DFT results

We ran LDA on a sheet of ZrTe2 and found that its work function is 5.12 eV. When In4Ga3BN8 [Pm] is calculated with PBEsol (remark: doubtful: it includes the strain energy of another functional's geometry), the formation energy is -0.21 eV/atom. We ran rev-vdW-DF2 on ordered HfS$_{1.5}$Se$_{0.5}$ [P3m1, #156] and found that its formation energy is -1.63 eV/atom. When ordered In$_{0.25}$Al$_{0.75}$As$_{0.25}$P$_{0.75}$ [Cm, #8] is calculated with r2SCAN, the formation energy is -0.62 eV/atom. We ran PBE+U on CsVF5 [Pmc21] and found that its largest spin moment on one atom is 0.980 μB. Experiment gives GeTe (Fm-3m) a volume of 27.16 Å³/atom (diffraction). We ran PBEsol on cubic GeTe and found that its volume is 26.6 Å³/atom. We ran PBEsol on Pb$_{2}$Si$_{3}$C$_{3}$Sn$_{2}$ [R3m, #160] and found that its density of states within about 0.2 eV of the Fermi level is 0.222 states/eV per atom. When HfSnTe4 [No. 82] (+2.4% biaxial strain in the (001) plane) is calculated with PBE, the computed band gap is 0.34 eV. When HfVO4 [I41md] is calculated with PBEsol+U, the largest spin moment on one atom is 1.033 μB. We ran PET-OMat-S (machine-learned potential) on Rb$_{2}$AgSb [Cmcm, #63] ((100) biaxial strain, ε = +1.6%) and found that its energy relative to the unstrained cell is 2.213 meV/atom and its mean in-plane stress, positive in tension is 0.554 GPa. When Ta$_{2}$NbCN$_{2}$ [Imm2, #44] is calculated with revTPSS (remark: doubtful: it includes the strain energy of another functional's geometry), the energy relative to the Amm2 order is 2.437 meV/atom. When MnCoAs$_{4}$ [P2/m, #10] is calculated with revPBE (remark: doubtful: it includes the strain energy of another functional's geometry), the formation energy is -0.20 eV/atom. When La2Ag4ZnGa [R-3m] is calculated with r2SCAN, the computed band gap is 0.00 eV. We ran PBE on ordered Sn$_{0.375}$Si$_{0.125}$Ge$_{0.5}$ [P3m1, #156] ((11$\bar{2}$0) biaxial strain, ε = -1.5%) and found that its volume is 27.4 Å³/atom. We ran PBE on Ni$_{2}$AuSn [Fm$\bar{3}$m, #225] and found that its density of states within about 0.4 eV of the Fermi level is 0.581 states/eV per atom. When NbMn2 [P63/mmc] is calculated with PBE, the density of states within about 0.4 eV of the Fermi level is 1.470 states/eV per atom, the spin polarisation near the Fermi level is 0.50 % and the largest spin moment on one atom is 0.581 μB. We ran vdW-DF-cx on HfNb$_{3}$N$_{4}$ [R$\bar{3}$m, #166] (at p = 8 GPa) and found that its density of states within about 0.2 eV of the Fermi level is 0.382 states/eV per atom. We ran RPBE on Al$_{3}$PAs$_{2}$ [Cmc2$_{1}$, #36] (remark: doubtful) and found that its electron effective mass is 0.32 m_e. We ran PBEsol on tetragonal AgNbO$_{3}$ and found that its energy relative to the Cmcm structure is 3.60 meV/atom. When CdSn3O4 [Pmm2] (at 4.5 GPa) is calculated with r2SCAN+D3(BJ), the longest distance from Cd to its first shell of neighbours is 2.322 Å and the change in volume is -7.953 %. Experimentally, WS2 (P63/mmc) has a band gap of 1.35 eV (2H, single crystal, 300 K, indirect, optical absorption). When 2H-WS2 [P63/mmc] is calculated with HSE06, the computed band gap is 1.50 eV. When 1T-HfSe$_{2}$ [P$\bar{3}$m1, #164] is calculated with PBE+rVV10L, the volume is 25.4 Å³/atom. In experiments on unstrained Sb2Se3 (orthorhombic, Pnma), the band gap is 1.2 eV (0 K, approximate). We ran HSE06@PBE on Sb$_{2}$Se$_{3}$ [Pnma, #62] (+1.5% [010] uniaxial strain) and found that its computed band gap is 1.17 eV. We ran PBEsol on VSiO$_{4}$ [I4$_{1}$md, #109] (remark: doubtful) and found that its hole mass (harmonic mean over directions) is 6.831 m_e.